Within r2SCAN, tetragonal PbCu2O4 [I41/a, no. 88] is found to have a volume of 10.9 Å³/atom.

orthorhombic NiPdB [Pmn21, no. 31] was studied in r2SCAN, where its volume equals 11.1 Å³/atom.

orthorhombic Hf4S5 [Pmn21, no. 31] (treated as non-magnetic) was studied in r²SCAN+rVV10, where its volume equals 18.4 Å³/atom.

trigonal Al2RuO5 [P-3m1, no. 164] was studied in r2SCAN, where its volume equals 11.8 Å³/atom.

Within r²SCAN+rVV10, MoO2F [P4/mmm] is found to have a volume of 14.3 Å³/atom.

Within r²SCAN+rVV10, trigonal Si2Bi2Se [P-3, no. 147] is found to have a volume of 27.8 Å³/atom.

Within PBEsol, rhombohedral BeCrN2 [R3m, no. 160] is found to have a volume of 7.5 Å³/atom.

Within r2SCAN, orthorhombic Ta3V [Cmmm, no. 65] is found to have a volume of 17.1 Å³/atom.

In2WN4 [Cmcm] was studied in r2SCAN, where its volume equals 13.8 Å³/atom.

NiAs-type manganese selenide [P63/mmc, no. 194] was studied in r2SCAN, where its volume equals 19.7 Å³/atom. Experiment gives MnSe (P63mc) a volume of 24.70 Å³/atom (diffraction).

monoclinic lanthanum aluminate [C2/c, no. 15] was studied in r²SCANh, where its volume equals 14.4 Å³/atom. In experiments on LaAlO3 (Pm-3m), the volume is 11.08 Å³/atom (diffraction).

rhombohedral HfTi8PbSi2C6 [R3m, no. 160] was studied in r2SCAN, where its volume equals 12.9 Å³/atom.

Within r²SCAN+rVV10, tetragonal Th2N2Te [I4/mmm, no. 139] is found to have a volume of 21.9 Å³/atom. When it is measured, the volume is 21.81 Å³/atom (diffraction).

Within r²SCAN+U, monoclinic ferric titanate [Pc, no. 7] is found to have a volume of 10.4 Å³/atom. As measured, Fe2TiO5 (C2/c) has a volume of 10.43 Å³/atom (diffraction).

Within r²SCAN+rVV10, triclinic SbSeS5 [P1, no. 1] is found to have a volume of 28.3 Å³/atom.

monoclinic GeTeS [P21/c, no. 14] was studied in r²SCAN+rVV10, where its volume equals 29.1 Å³/atom.

Within r2SCAN, tetragonal Mn2Ti3N5 [P4/mmm, no. 123] is found to have a volume of 9.4 Å³/atom.

Within PBEsol, tetragonal Zr8CoPd6Au2Pb8 [P-42m, no. 111] is found to have a volume of 21.4 Å³/atom.

Within r2SCAN, triclinic SrMo2O6 [P-1, no. 2] is found to have a volume of 13.4 Å³/atom.

Within r2SCAN, orthorhombic TiV3Pd8 [Pmmm, no. 47] is found to have a volume of 14.6 Å³/atom.

monoclinic Pb7C2 [P21/m, no. 11] was studied in r2SCAN, where its volume equals 27.7 Å³/atom.

CoNi [P-6m2] was studied in r2SCAN, where its volume equals 10.6 Å³/atom.

Within r2SCAN, trigonal Cd4Ta2O9 [P-3c1, no. 165] is found to have a volume of 13.0 Å³/atom.

Within r²SCAN+rVV10, Sn(OH)Br [Pbam] is found to have a volume of 18.4 Å³/atom.